Calculated properties

We ran DFT-r2SCAN on NaCu2VS4 [P-42m] and found that its formation energy is -0.88 eV/atom.

We ran r²SCAN+U on La7Mo7O30 [P-1] (remark: without scattering by spins) and found that its lattice thermal conductivity along a at 300 K by the Boltzmann equation in r2SCAN+U is 2.13 W/(m K), its lattice thermal conductivity along b at 300 K by the Boltzmann equation in r2SCAN+U is 1.85 W/(m K), its lattice thermal conductivity along c at 300 K by the Boltzmann equation in r2SCAN+U is 1.79 W/(m K), its lattice thermal conductivity in its best direction at 300 K by the Boltzmann equation in r2SCAN+U is 2.13 W/(m K) and its mean lattice thermal conductivity with one isotope of each element at 300 K by the Boltzmann equation in r2SCAN+U is 1.88 W/(m K).

We ran HSE06 with spin-orbit coupling where it matters, at 300 K on CdSn2I6 [C2/m] and found that its density-of-states mass of the holes in HSE06 is 2.33 mₑ.

We ran DFT-r2SCAN on BaSbTe3 [P2_1/c] and found that its volume is 37.2 Å³/atom. Experimentally, BaSbTe3 (P212121) has a volume of 35.51 Å³/atom (diffraction).